First-principles data

compound & space group & system & method & remark & result & experiment \\
\hline
CuPd2Ge & No. 59 & - & PBEsol & - & ΔH_f -0.35 eV per atom & - \\
luzonite (Cu3AsS4) & - & at 4.5 GPa & HSE06 & - & computed electronic band gap 0.89 eV & Cu3AsS4 (I-42m) at ambient pressure: band gap = 1.2 eV \\
NiCo3 & No. 187 & +0.5% biaxial strain in the (0001) plane & rSCAN & - & computed electronic band gap 0.00 eV & - \\
Al5NiAgBa & No. 12 & +0.75% uniaxial strain along [010] & r2SCAN & - & longest Ni bond length in the first coordination shell 2.514 Å; average Poisson strain -0.126 % & - \\
ZnIrMg2O6 & No. 146 & +4.5% shear strain between [11-20] and [0001] & r2SCAN & - & DOS within ~0.2 eV of E_F 0.711 states/eV per atom; strain energy 3.374 meV/atom; shear stress component 2.312 GPa & - \\
Au3Ag6Sn2Bi & P3m1 & - & r²SCAN+rVV10 & - & DOS within ~0.4 eV of E_F 0.292 states/eV per atom & - \\
wurtzite-derived zinc silicon nitride & - & +3.6% shear strain between [100] and [010] & DD-RSH-CAM & - & computed lowest direct band-gap energy E_dir 5.788 eV; median photon energy of the optical transitions 11.37 eV & - \\
Ni2WSi2 & No. 139 & - & SevenNet-0 (machine-learned potential) & - & ΔH_f -0.22 eV per atom & - \\
M-fergusonite lutetium niobate & - & - & HSE12s+SOC & - & cell volume per atom 11.7 Å³ per atom & - \\
C5H10N2NiO8 & No. 2 & at 2 GPa & DD-RSH-CAM & - & maximum local spin moment 1.833 μB & - \\
CoRh2 & No. 12 & - & LDA & - & DOS within ~0.4 eV of E_F 1.542 states/eV per atom; spin polarization P close to the Fermi level 4.57 %; maximum local spin moment 1.643 μB & - \\
FeCaAs2O6 & No. 146 & - & r2SCAN & - & ΔH_f -1.65 eV per atom & - \\
CrCsSe2 & No. 166 & - & WC & - & second-order elastic constant C33 91.78 GPa; second-order elastic constant C44 30.04 GPa; maximum local spin moment 2.826 μB; MAE per atom (> 0 for easy axis) 0.011 meV/atom; MAE per unit volume (positive for easy-axis anisotropy) 0.071 MJ/m³; m_L (most magnetic element) -0.004 μB & - \\
SnGe11Si2 & No. 160 & - & MACE-MPA-0 (machine-learned potential) & - & wavenumber of the lowest-lying optical phonon at the Brillouin zone centre (negative if imaginary) 33.67 cm⁻¹ & - \\
Al3Pt2U & No. 191 & - & PBEsol & not the ground state; without LO-TO splitting & maximum zone-center phonon frequency (no LO-TO splitting) 488 cm⁻¹ & - \\
calcium hexafluorotitanate (CaTiF6) & No. 225 & +2% biaxial strain in the (001) plane, other dimensions held & r2SCAN & - & strain energy 5.915 meV/atom; average in-plane stress (tensile positive) 3.099 GPa & - \\